DFT results

LuNi2B2C (space group I4/mmm) / revPBE+D3 / elastic constant C33: 328 GPa / elastic constant C44: 59.0 GPa / elastic constant C66: 161 GPa [expt.: C33 = 306.8 GPa (77 K, ultrasonic phase method), C44 = 59.7 GPa (77 K, ultrasonic phase method), C66 = 157.1 GPa (77 K, ultrasonic phase method)]